Calculated properties

Compound	Space group	Case	Theory	Remark	Result	measured
CsCl-type BeCo	-	-	r2SCAN meta-GGA	-	magnetic moment 0.34 Bohr magnetons per atom	-
Co₆NbW	P6̄m2	-	DFT-LDA	-	mean density of states in a window of roughly ±0.2 eV centred on EF 0.957 states/eV per atom	-
Ge₄Li₉	P6₃/mmc	strained +2.25% in shear between [11̄00] and [112̄0]	DFT (PBEsol)	-	mean density of states in a window of roughly ±0.4 eV centred on EF 0.203 states/eV per atom	-
AlAs₄Ga₃	Pmm2	-	PET-OMAD-S (machine-learned potential)	-	volume 22.8 Å^3/atom	-
BrK	-	freestanding sheet	DFT (PBEsol)	-	IP 6.06 eV	-
TaW	R3̄m	-	EAM (force field)	-	relative energy vs. Cmmm ordering 6.940 meV/atom	-
KFeSe2	C2/c	-	DFT (PBEsol)	-	formation energy per atom -0.70 eV/atom	-
GaInN₅Sc₃	I4mm	-	PET-OMAD-S (machine-learned potential)	-	volume 11.2 Å^3/atom	-
Co₃FeMnPd₃	P4mm	(001) in-plane biaxial strain of +1.6%	DFT (PBE)	-	magnetic moment 1.62 Bohr magnetons per atom	-
trigonal Se	P3221	+1.6% biaxial strain in the (0001) plane	optB88-vdW	-	strain energy per atom 0.867 meV/atom; ⟨σ∥⟩ (tension positive) 0.393 GPa	-
AsPSiZn	R3m	-	PET-MAD-S 1.6 (machine-learned potential)	without LO-TO splitting	top zone-centre optical mode 458 cm-1	-
Mn₂Ni₃Pd₂Pt	Pmm2	-	PET-OMat-S (machine-learned potential)	-	frequency of the lowest Γ-point optical mode (negative values denote imaginary frequencies) 103.6 cm-1	-
BrTl	-	freestanding sheet	HSE06 hybrid DFT	-	CBM depth below vacuum 2.17 eV	-
C₂NbZr	R3̄m	under uniaxial strain of +1.5% in the [0001] direction	SCAN	-	theoretical band gap Eg 0.00 eV	-
AlGa₃N₃P	P3m1	(0001) in-plane biaxial strain of +1.5%	DFT (PBE)	-	cell parameter a 3.412 angstrom; c-axis length 11.09 angstrom; ρ_calc 4.592 g/cm³; average nearest-neighbor distance 1.999 angstrom; smallest first-neighbour distance of nitrogen 1.897 angstrom; longest N–neighbour distance in the first coordination sphere 2.059 angstrom	-
CoPt2RuSi4	Pm	at 1.5 GPa	MACE-MPA-0 (machine-learned potential)	-	volume 14.0 Å^3/atom	-
alpha-GeTe	R3m	-	rSCAN	-	volume 27.9 Å^3/atom	GeTe (Fm-3m): volume = 26.81 Å³/atom (diffraction)
Al₂O₃	R3m	-	WC	-	theoretical Eg (direct) 4.089 eV	Al2O3 (α (corundum), R-3c): band gap = 9.0 eV (approximate value)
HgPb₅S₃Te₃	P3m1	-	r2SCAN meta-GGA	-	hole effective mass (harmonic mean over directions) 0.778 mₑ	-
Pb₃SeTe₂	P3m1	-	HSE06 hybrid DFT	-	theoretical Eg (direct) 1.329 eV	-
Al₂HfMgO₆	R32	-	DFT-LDA	-	volume 9.1 Å^3/atom	-
MoSSe	P3m1	-	PET-OMat-S+D3(BJ) (machine-learned potential)	-	volume 18.5 Å^3/atom	-
α-cristobalite O₂Si	P4₁2₁2	(001) in-plane biaxial strain of +1.5%	r2SCAN meta-GGA	-	strain energy per atom 1.170 meV/atom; ⟨σ∥⟩ (tension positive) 0.843 GPa	-
F₄InK	I4̄m2	-	revPBE	-	volume 19.9 Å^3/atom	-
HfO₄Zr	Pc	-	optB88-vdW	-	conduction-band effective mass 1.43 mₑ	-
zinc-blende HgSe	-	(111) in-plane biaxial strain of +2.4%	DFT (PBEsol)	without LO-TO splitting	top zone-centre optical mode 121 cm-1	unstrained HgSe (F-43m): highest zone-centre phonon = 132 cm⁻¹ (far-infrared reflectivity)
LiInOTe	Pmm2	+1.6% biaxial strain in the (001) plane	r2SCAN meta-GGA	-	mean density of states in a window of roughly ±0.2 eV centred on EF 0.180 states/eV per atom; Fermi-surface average of vF 4.132 10⁵ m/s	-
Ba2BiTaO6	Pmm2	on the lattice of Pb2BiTaO6	r2SCAN meta-GGA	-	theoretical Eg (direct) 2.535 eV	Ba2BiTaO6 (R-3): band gap = 3.2 eV (film, 40 nm, optical absorption)
AlGa₇N₈	P3m1	(0001) in-plane biaxial strain of +2%	HSE06@PBE	-	theoretical Eg (direct) 3.131 eV	-
Fe₃Ni₄Pt	R3̄m	+2.25% biaxial strain in (0001), no Poisson relaxation	DFT (PBEsol)	-	average nearest-neighbor distance 2.550 angstrom; smallest first-neighbour distance of iron 2.550 angstrom; longest Fe–neighbour distance in the first coordination sphere 2.579 angstrom	-
Ba₂CrO₆Re	I4/mmm	-	r2SCAN meta-GGA	-	magnetic moment 0.00 Bohr magnetons per atom	-
Bi₂STe₂	R3̄m	-	DFT-LDA	doubtful: the gap is so narrow that the bands may be crossed or inverted	theoretical band gap Eg 0.02 eV	band gap = 0.22 eV (polycrystal, from the Seebeck coefficient against temperature)